First-principles data

ordered W0.5Mo0.5Se2, ultrathin sheet, uniaxially strained in-plane by +2.4%, normal to a shortest lattice vector; DFT (PBEsol); lattice constant a: 3.255 Å; lattice constant b: 5.799 Å; mean distance to the nearest neighbour: 2.520 Å; height between the outermost atoms: 3.314 Å; shortest distance from W to its first shell of neighbours: 2.522 Å; longest distance from W to its first shell of neighbours: 2.534 Å
trigonal GaSc2N3 in P-3m1, under biaxial strain of -2.25% in the (0001) plane; DFT (PBE); lattice constant a: 3.090 Å; lattice constant c: 7.664 Å; density: 5.285 g/cm³; mean distance to the nearest neighbour: 2.183 Å; shortest distance from Sc to its first shell of neighbours: 2.207 Å; longest distance from Sc to its first shell of neighbours: 2.224 Å
TiMoTe4, sheet; DFT (PBEsol); lattice constant a: 3.348 Å; lattice constant b: 6.290 Å; mean distance to the nearest neighbour: 2.725 Å; height between the outermost atoms: 3.736 Å
monoclinic Sn4Ge3 in C2/m, external pressure of 2 GPa; DFT (PBE) (remark: doubtful); lattice constant a: 13.33 Å; lattice constant c: 6.683 Å; shortest distance from Ge to its first shell of neighbours: 2.816 Å; longest distance from Ge to its first shell of neighbours: 3.620 Å
tetragonal In2Au4Rb in I4/mcm; DFT (r2SCAN); lattice constant a: 8.987 Å; lattice constant c: 8.266 Å; density: 10.97 g/cm³; mean distance to the nearest neighbour: 2.852 Å; shortest distance from In to its first shell of neighbours: 2.771 Å; longest distance from In to its first shell of neighbours: 2.974 Å; vs experiment: a = 8.835, c = 8.274 Å (293 K, diffraction)
La2PN in P4/mmm; DFT (PBE); lattice constant a: 4.047 Å; lattice constant c: 5.746 Å; density: 5.694 g/cm³; mean distance to the nearest neighbour: 2.862 Å
tetragonal TiNbSr2O6 in P4/mmm; DFT (PBEsol); lattice constant a: 3.963 Å; lattice constant c: 7.916 Å; density: 5.502 g/cm³; mean distance to the nearest neighbour: 2.124 Å; shortest distance from O to its first shell of neighbours: 1.966 Å; longest distance from O to its first shell of neighbours: 1.992 Å
monoclinic NiCoGeSi in Pm, uniaxially strained by -2.4% along [100]; DFT (PBE); lattice constant a: 5.150 Å; lattice constant b: 3.371 Å; lattice constant c: 5.866 Å; density: 7.120 g/cm³; mean distance to the nearest neighbour: 2.306 Å; shortest distance from Si to its first shell of neighbours: 2.271 Å
tetragonal ordered W0.5Mo0.5O3 in P4mm, external pressure of 1.5 GPa; DFT (PBE); lattice constant a: 5.323 Å; lattice constant c: 4.020 Å; density: 5.478 g/cm³; mean distance to the nearest neighbour: 1.821 Å; longest distance from W to its first shell of neighbours: 1.909 Å; change in volume: -1.420 %
NiCu2Zn in P4/mmm, at 8 GPa; DFT (PBE); lattice constant a: 3.547 Å; lattice constant c: 3.647 Å; density: 9.090 g/cm³; mean distance to the nearest neighbour: 2.508 Å; shortest distance from Ni to its first shell of neighbours: 2.508 Å; longest distance from Ni to its first shell of neighbours: 2.544 Å; vs experiment: NiCu2Zn (P4/mmm) at ambient pressure: a = 3.635, c = 3.635 Å
rutile GeO2, under biaxial strain of -1% in the (001) plane; DFT (PBE); lattice constant a: 4.441 Å; lattice constant c: 2.926 Å; density: 6.020 g/cm³; mean distance to the nearest neighbour: 1.903 Å; shortest distance from Ge to its first shell of neighbours: 1.903 Å; longest distance from Ge to its first shell of neighbours: 1.923 Å; vs experiment: unstrained GeO2 (P42/mnm): a = 4.395, c = 2.86 Å (X-ray diffraction); unstrained GeO2 (tetragonal, P42/mnm): density = 6.3 g/cm³
SnSi5 in P21/m, +2% biaxial strain in the (001) plane; DFT (r2SCAN); lattice constant a: 5.737 Å; lattice constant b: 4.050 Å; lattice constant c: 11.84 Å; density: 3.129 g/cm³; mean distance to the nearest neighbour: 2.399 Å; shortest distance from Si to its first shell of neighbours: 2.350 Å
orthorhombic ordered Ge0.625Si0.375 in Pmm2; DFT (PBEsol); lattice constant a: 3.940 Å; lattice constant b: 7.879 Å; lattice constant c: 5.570 Å; density: 4.297 g/cm³; mean distance to the nearest neighbour: 2.404 Å
NiCoO4, ultrathin sheet; DFT (PBEsol); lattice constant a: 2.788 Å; lattice constant b: 4.827 Å; mean distance to the nearest neighbour: 1.854 Å; height between the outermost atoms: 1.859 Å
tetragonal ordered AgCl0.5Br0.5 in P4/nmm; DFT (PBE); lattice constant a: 4.075 Å; lattice constant c: 11.36 Å; density: 5.829 g/cm³; mean distance to the nearest neighbour: 2.768 Å
monoclinic ordered Hf0.875Zr0.125C in C2/m, external pressure of 10 GPa; DFT (PBE); lattice constant a: 10.29 Å; lattice constant b: 4.604 Å; lattice constant c: 9.209 Å; density: 12.22 g/cm³; mean distance to the nearest neighbour: 2.299 Å; shortest distance from Zr to its first shell of neighbours: 2.302 Å
tetragonal AuFeV2 in P4/mmm, external pressure of 12 GPa; DFT (PBEsol); lattice constant a: 3.076 Å; lattice constant c: 5.357 Å; density: 11.62 g/cm³; mean distance to the nearest neighbour: 2.403 Å; shortest distance from Fe to its first shell of neighbours: 2.448 Å; longest distance from Fe to its first shell of neighbours: 2.679 Å
hexagonal ordered In0.5Ga0.5Se in P-6m2; rev-vdW-DF2; lattice constant a: 3.916 Å; lattice constant c: 16.54 Å; density: 5.179 g/cm³; mean distance to the nearest neighbour: 2.566 Å; shortest distance from Ga to another atom: 2.458 Å
wolframite-type WMgO4 in P2/c, under biaxial strain of +0.8% in the (100) plane; DFT (PBEsol); lattice constant a: 4.655 Å; lattice constant b: 5.727 Å; lattice constant c: 4.972 Å; density: 6.819 g/cm³; mean distance to the nearest neighbour: 1.885 Å; shortest distance from W to its first shell of neighbours: 1.805 Å; vs experiment: WMgO4 (P2/c): a = 4.686, b = 5.674, c = 4.927 Å (powder XRD, on the paper's own axes); unstrained WMgO4 (monoclinic, P2/c): density = 6.8 g/cm³
orthorhombic Zn3Ge3P4F4 in Imm2; DFT (PBE); lattice constant a: 7.594 Å; lattice constant b: 7.703 Å; lattice constant c: 9.188 Å; density: 3.793 g/cm³; mean distance to the nearest neighbour: 2.131 Å
trigonal InAg2Au in P3m1, under biaxial strain of +2.4% in the (11-20) plane; DFT (PBE); lattice constant a: 3.116 Å; lattice constant c: 9.656 Å; density: 11.13 g/cm³; mean distance to the nearest neighbour: 2.931 Å; longest distance from In to its first shell of neighbours: 3.116 Å; strain normal to the (11-20) plane: -3.477 %
Sr4TiV3O12 in C2/m; PBE+U; lattice constant a: 5.557 Å; lattice constant b: 5.519 Å; lattice constant c: 15.73 Å; β of the conventional cell: 90.20 °
hexagonal ordered W0.75Mo0.25Se2 in P-6m2, external pressure of 8 GPa; PBE+D3(BJ); lattice constant a: 3.204 Å; lattice constant c: 24.18 Å; density: 9.884 g/cm³; mean distance to the nearest neighbour: 2.507 Å; shortest distance from W to its first shell of neighbours: 2.509 Å; longest distance from W to its first shell of neighbours: 2.510 Å
LiAg2 in P6/mmm; DFT (PBEsol); lattice constant a: 4.644 Å; lattice constant c: 2.719 Å; density: 7.282 g/cm³; mean distance to the nearest neighbour: 2.694 Å